* Mo<sub>2</sub>WTaC<sub>4</sub>(11-20) (P3m1), 4.4 Å film: hybrid DFT (HSE06) (remark: doubtful: it includes the strain energy of another functional's geometry) E<sub>surf</sub> 3.66 J m⁻²
* Cd3Hg2ZnSbSe5 (P1), middle pair: optPBE-vdW (remark: doubtful: it includes the strain energy of another functional's geometry) defect–defect interaction energy (negative if attractive) -0.245 eV
* AuAgS (P2<sub>1</sub>/m), substitutional As on the S site, 1 in 12: optB88-vdW (remark: doubtful: it includes the strain energy of another functional's geometry) substitutional energy 1.26 eV
* Rb2Ag2CdHgSe4 (C222): DFT (r2SCAN) calculated band gap E<sub>g</sub> 0.69 eV
* Bi<sub>4</sub>Ti(101) (P4/mcc), 8.9 Å film: DFT (PBEsol) E<sub>vac</sub> − E<sub>F</sub> 4.16 eV
* BiTeO<sub>4</sub> (P1): hybrid DFT (HSE06) calculated widest DOS gap near the Fermi level E<sub>F</sub> 3.951 eV, calculated HOMO-LUMO energy gap ΔE<sub>HL</sub> 3.951 eV
* Bi<sub>3</sub>SbSe<sub>6</sub> (P2<sub>1</sub>/m): HSE12s calculated band gap E<sub>g</sub> 1.15 eV
* ZnPdRhY(110) (F-43m), 11.4 Å film: DFT (r2SCAN) average nearest-neighbour interatomic distance 2.724 Å, film thickness t from the outermost nuclear positions 9.609 Å, minimum interatomic distance 2.648 Å
* Al<sub>3</sub>Zr<sub>5</sub>N (P6<sub>3</sub>/mcm), substitutional C on the N site, 1 in 4: DFT (r2SCAN) substitutional energy 2.00 eV
* Bi<sub>2</sub>Sc<sub>2</sub>Sb<sub>2</sub>Te<sub>9</sub> (Cm), nanosheet, 1 layer: r2SCAN+D3(BJ) electron effective mass m* 0.74 m₀
* LaAgOSe (P4/nmm): DFT (r2SCAN) lattice parameter a 4.129 Å, c-axis lattice parameter 9.419 Å [lab value: a = 4.125, c = 9.3 Å]
* B4 zinc oxide, substitutional Rh on the Zn site, 1 in 18: DFT-LDA calculated HOMO-LUMO energy gap ΔE<sub>HL</sub> 0.000 eV
* GeC (germanium carbide) (P2/m): HSE06+D3(BJ) calculated E<sub>g</sub>^dir 1.126 eV
* Pt<sub>8</sub>Ti (I4/mmm): r2SCAN+SOC DOS within ~0.4 eV of E<sub>F</sub> 0.815 states/eV per atom
* VPd6Au2 (C2/m): SevenNet-l3i5 (machine-learned potential) V/N 15.8 A^3/atom
* Mn<sub>4</sub>WNb (F-43m), neutral N at an interstitial site, 24-atom cell: DFT (PBEsol) DOS within ~0.4 eV of E<sub>F</sub> 1.225 states/eV per atom, total spin magnetic moment of the cell 0.000 μ_B, maximum site-projected spin moment 0.000 μ_B